Calculations on CaRbCsFI3 (Imm2) with MS-B86bl yield a V/N of 43.7 Å³/atom.

With GGA-PBEsol, we obtain for AlAuAgAsS4 (P1) a V/N of 20.9 Å³/atom.

With GGA-PBEsol, we obtain for CuAu-ordered InAgS2 a V/N of 23.8 Å³/atom. Experimentally, InAgS2 (R-3m) has a volume of 19.76 Å³/atom (diffraction).

With r²SCAN, we obtain for ordered Ta0.2Nb0.8 (P-1) a V/N of 18.1 Å³/atom.

With DFT-LDA, we obtain for chalcopyrite-type ZnGeP2 (-1% biaxial strain in the (110) plane) a V/N of 18.9 Å³/atom. In experiments on unstrained ZnGeP2 (I-42d), the volume is 20.05 Å³/atom (diffraction).

With MS-PBEl, we obtain for AlCu4Ti (Cmmm) a V/N of 12.7 Å³/atom.

With r2SCAN+D3(BJ), we obtain for InSbSe3 (Cmc21) (-1.5% uniaxial strain along [100]) a V/N of 26.6 Å³/atom.

With r²SCAN, we obtain for AlBN2 (Pmc21) (+1% biaxial strain in the (001) plane) a V/N of 8.2 Å³/atom.

Calculations on Pt3Rh (Pmmm) with r²SCAN yield a V/N of 14.9 Å³/atom.

Calculations on Li3Bi (P63/mmc) with SevenNet-l3i5 (machine-learned potential) yield a V/N of 21.3 Å³/atom.

With LDA+U, we obtain for Mg6SiO8 (Fm-3m) a V/N of 9.3 Å³/atom.

Calculations on GaRh3CaGe (P-6m2) with SevenNet-0 (machine-learned potential) yield a V/N of 17.7 Å³/atom.

Calculations on Zr3HfSi4 (Pm) with r2SCAN+SOC yield a V/N of 17.5 Å³/atom.

With PBEsol+D3(BJ), we obtain for ZnBaO2 (Cmcm) (+2% biaxial strain in the (010) plane) a V/N of 15.3 Å³/atom. As measured, unstrained ZnBaO2 (P3121) has a volume of 16.84 Å³/atom (diffraction).

With r²SCAN, we obtain for RaMgPH (P3m1) (-1% biaxial strain in the (0001) plane) a V/N of 22.7 Å³/atom.

With r²SCAN, we obtain for SnHfMg4O8 (F-43m) a V/N of 11.3 Å³/atom.

With AIREBO (force field), we obtain for diamond (C) (+2.4% uniaxial strain along [111]) a V/N of 5.8 Å³/atom. Measurements on unstrained C (Fd-3m) find a volume of 5.67 Å³/atom (diffraction).

Calculations on MgNaCsO2 (C2/c) with GGA-PBEsol yield a V/N of 16.6 Å³/atom.

Calculations on Zr2CN4 (P-3m1) with PET-MAD-S 1.6 (machine-learned potential) yield a V/N of 12.6 Å³/atom.

With r²SCAN, we obtain for ZnAg2SiTe4 (I-4) a V/N of 29.9 Å³/atom.

Calculations on RhK2O2F (P-3m1) with SCAN+rVV10 yield a V/N of 13.7 Å³/atom.

Calculations on stannite-type ZnCu2GeS4 with r2SCANh yield a V/N of 18.5 Å³/atom.

Calculations on Si (Ia-3) (at 3 GPa) with HSE yield a V/N of 17.6 Å³/atom. Measurements on Si (Ia-3) at ambient pressure find a volume of 18.26 Å³/atom (diffraction).

With GGA-PBEsol, we obtain for AuCs3O (Pm-3m) a V/N of 37.7 Å³/atom. Experiment gives AuCs3O (P63/mmc) a volume of 37.49 Å³/atom (diffraction).